Simulation summary

According to PET-OMAD-S+D3(BJ) (machine-learned potential), Sn3N4 (space group I-43d) has a lowest optical phonon at the zone centre (negative if imaginary) of 68.82 cm⁻¹.
According to SevenNet-0 (machine-learned potential), EuZnAlP2 (space group P21/m) has a volume of 20.3 Å³ per atom.
According to DFT-PBE, Ni2PtFe (space group Pmm2) has a lattice constant a of 3.658 Å, a lattice constant b of 3.713 Å, a lattice constant c of 7.353 Å, a density of 12.25 g/cm³, a mean distance to the nearest neighbour of 2.541 Å and a shortest distance from Fe to its first shell of neighbours of 2.489 Å.
According to MACE-MPA-0+D3(BJ) (machine-learned potential), In5PAs2Sb2 (space group Imm2) (+1.5% biaxial strain parallel to (001)) has a volume of 30.5 Å³ per atom.
At the PET-OMat-S (machine-learned potential) level, ordered Mg0.5Cd0.5Se (space group P3m1) shows a volume of 28.4 Å³ per atom.
According to Buckingham (force field), TiO2 (space group Pnma) (-1.5% biaxial strain parallel to (001)) (remark: doubtful: it relaxed to a cell whose proportions differ from the given one's by over 8%) has a volume of 16.9 Å³ per atom. Experiment gives unstrained TiO2 (P42/mnm) a volume of 10.41 Å³/atom (diffraction).
According to DFT-PBEsol, B1 InN (+2.4% biaxial strain parallel to (001)) has an energy relative to the unstrained cell of 11.56 meV/atom and a mean in-plane stress, positive in tension of 6.051 GPa.
According to DFT-PBE, NbTa3TiC5 (space group R3m) (+2.25% biaxial strain parallel to (10-10)) has a theoretical band gap of 0.00 eV.
At the DFT-PBEsol level, CuW (space group P4/mmm) shows a volume of 13.6 Å³ per atom.
At the MS2 level, CsCl (space group Pm-3m) (-4.5% biaxial strain parallel to (110)) shows a lowest optical phonon at the zone centre (negative if imaginary) of 81.27 cm⁻¹.
According to DFT-PBEsol, hexagonal ZnTe (space group P63mc) has a density of 5.731 g/cm³, a mean distance to the nearest neighbour of 2.627 Å, a lattice constant a of 4.281 Å, a lattice constant c of 7.046 Å and a mean distance from the Zn site to its 4 nearest neighbours of 2.628 Å. As measured, it has a = 4.27, c = 6.99 Å (diffraction). As measured, ZnTe (zincblende, F-43m) has a density of 5.636 g/cm³.
According to DFT-PBEsol, Co6ZrGe6 (space group P6/mmm) (+1.5% biaxial strain parallel to (0001)) has a density of states within about 0.4 eV of the Fermi level of 0.775 states/eV per atom.
According to DFT-PBE, AlSc6YN8 (space group C2/m) (+1.6% uniaxial strain parallel to [001]) has a volume of 11.7 Å³ per atom.
According to r2SCAN+rVV10, PtVS2Se2 (space group C2/m) (+3% uniaxial strain parallel to [001]) has a density of states within about 0.2 eV of the Fermi level of 0.378 states/eV per atom, a spin polarisation near the Fermi level of 54.16 % and a largest spin moment on one atom of 1.474 μB.
According to DFT-PBE, ordered Ge0.5Si0.5O2 (space group F-43m) (at 5 gigapascals) has a volume of 18.5 Å³ per atom.
According to DFT-PBE, La2BeSb2S (space group P-6m2) (remark: doubtful: the gap is so narrow that the bands may be inverted) has an electron effective mass of 0.54 electron masses.